Simulation summary

At the DFT-LDA level, SnInCu (F4̄3m) shows a lowest zone-center optical phonon frequency (negative if imaginary) of 127.4 cm⁻¹.

At the r2SCAN meta-GGA level, IrFeCaGe₂ (F222) (F222-type ordering) shows a theoretical density of 8.174 g/cc, a mean NN distance of 2.573 Å, a lattice parameter along the a axis of 5.667 Å, a unit cell dimension b of 10.62 Å and a unit cell dimension c of 17.56 Å.

At the GAM level, CO₂ (P4₂/mnm) (initial structure: P41212) (remark: doubtful: it includes the strain energy of another functional's geometry) shows an energy difference ΔE with respect to the P42/mnm phase of 0.06 meV/atom.

At the N12-SX level, InCo₇ (Fm3̄m) shows a spin polarization near E_F of 37.44 % and a largest on-site spin moment of 1.597 μB.

According to r2SCAN meta-GGA, Al4NP2Sb (Pm) (on the lattice of Ga4NP2Sb) has a density of states within about 0.2 eV of the Fermi energy of 0.121 states/eV per atom.

According to r2SCAN+D3(BJ), CdSe (R3̄m) (in the CdTe lattice) has an average electron effective mass of 0.13 mₑ. As measured, unstrained CdSe (P63mc) has an electron mass of 0.13 m_e (mean value).

According to MACE-MPA-0 (machine-learned potential), ordered Sc₀.₅Ga₀.₅N (Cm) (remark: doubtful: it relaxed to a cell whose proportions differ from the given one's by over 8%) has a mean atomic volume of 11.3 Å³ per atom.

At the GGA-PBEsol level, tetragonal WO₃ (P4/ncc) (+3.6% [100] uniaxial strain) (remark: doubtful) shows a hole eff. mass (directional harmonic avg.) of 1.607 mₑ.

At the GGA-PBEsol level, RuBa₂LiO₆ (Fm3̄m) shows a lowest zone-center optical phonon frequency (negative if imaginary) of 112.2 cm⁻¹.

At the HSE06 hybrid DFT level, UB12 (Fm-3m) shows a mean atomic volume of 7.8 Å³ per atom. In the lab, it shows a volume of 8.01 Å³/atom (diffraction).

At the DFT-LDA level, PbAlTe₃ (P3̄1m) shows a density of states within about 0.2 eV of the Fermi energy of 0.636 states/eV per atom.

According to r2SCAN meta-GGA, AgCoRhF6 (P312) has a mean atomic volume of 14.0 Å³ per atom.

According to HSE06+D3, SnHf₄S₇Se₃ (P3m1) (+1.6% [112̄0] uniaxial strain) has a mean strain normal to the load axis of -0.306 %.

At the PET-OMat-S (machine-learned potential) level, Cu₂Nb₅ (I4/mmm) shows a K_0 of 160 GPa.

According to PET-OMat-S (machine-learned potential), SnNaScS₄ (Imma) has a lowest zone-center optical phonon frequency (negative if imaginary) of 60.50 cm⁻¹.

At the r2SCAN meta-GGA level, Ag₇Cu (Fm3̄m) (under biaxial strain of -1% in the (100) plane) shows a theoretical density of 10.32 g/cc, a mean NN distance of 2.837 Å, a shortest Ag–neighbor distance in the first coordination shell of 2.837 Å, a d_max from Ag to its first coordination shell of 2.893 Å and an ε_⊥ (normal to the (100) plane) of 0.935 %.

At the HSE06 hybrid DFT level, Al₂In₂NAs₃ (Pmm2) (+2% [001] uniaxial strain) shows a calculated band-gap energy of 0.00 eV.

According to r2SCAN meta-GGA, Ga₇P₄Sb₃ (R3m) has a mean atomic volume of 23.8 Å³ per atom.

According to HSE06 hybrid DFT, NbWMoSe6 (Cm) has a density of states within about 0.2 eV of the Fermi energy of 0.324 states/eV per atom.

At the r2SCAN-L level, C₂H₁₂F₆N₆Ti (C2/m) (remark: doubtful) shows a hole eff. mass (directional harmonic avg.) of 2.497 mₑ.

At the GGA-PBEsol level, RuW₂Ta₃ (Cmmm) shows a density of states within about 0.4 eV of the Fermi energy of 0.509 states/eV per atom.

At the r2SCAN meta-GGA level, ZnPd₃Y₂Si₄ (P4̄m2) shows a mean atomic volume of 17.1 Å³ per atom.

According to GGA-PBEsol, ordered CdSe₀.₇₅Te₀.₂₅ (R3m) has a mean atomic volume of 29.7 Å³ per atom.

According to EAM (force field), Ni₅PtFe₂ (Cmmm) (under biaxial strain of +1% in the (001) plane) has a mean atomic volume of 11.3 Å³ per atom.

According to r2SCAN meta-GGA, Ta2CrFe (Pm-3m) has a mean atomic volume of 14.4 Å³ per atom.

At the G0W0+BSE level, C₆H₁₀O₃ (P3₂) (under 8 GPa) shows a ground-state direct-exciton binding energy of 2.376 eV, an energy of the first bright exciton of 6.354 eV and a RI at 589 nm (incl. excitons) of 1.699.

At the MACE-MPA-0 (machine-learned potential) level, Sn₄Cu₂Ni (R3̄m) (under biaxial strain of -1.5% in the (0001) plane) shows a strain energy of 3.117 meV/atom and an average in-plane normal stress (+ tensile, − compressive) of -1.652 GPa.

At the GGA-PBEsol level, Zr₄C (Pm3̄m) shows a density of states within about 0.2 eV of the Fermi energy of 1.154 states/eV per atom, a Voigt–Reuss–Hill shear modulus of 60.44 GPa, a Young's modulus (Voigt–Reuss–Hill average) of 157.7 GPa, an elastic stiffness coefficient c11 of 216.1 GPa, an elastic stiffness coefficient c12 of 94.07 GPa and an elastic stiffness coefficient c44 of 60.06 GPa.

According to GGA-PBEsol, Rh₂RuHf₃ (P4/mmm) (under 4 GPa) has a calculated band-gap energy of 0.00 eV.

At the GGA-PBEsol level, Ti2NbCrC3 (Cm) shows a mean distance between the chromium site and the 4 closest atoms of 1.994 Å.

According to SevenNet-0 (machine-learned potential), ordered Hf₀.₅Zr₀.₅TiPd (I4/mmm) (ordering with I4/mmm symmetry, 100% of pairs unlike) has a ΔH_f of -0.47 eV atom⁻¹.

According to PET-OMAD-S (machine-learned potential), CsNaBr2 (P4/nmm) (on the lattice of CsAgBr2) has an elastic stiffness coefficient c11 of 1.75 GPa, an elastic stiffness coefficient c12 of 46.20 GPa, an elastic stiffness coefficient c13 of 9.31 GPa, an elastic stiffness coefficient c33 of 36.37 GPa and an elastic stiffness coefficient c44 of 2.58 GPa.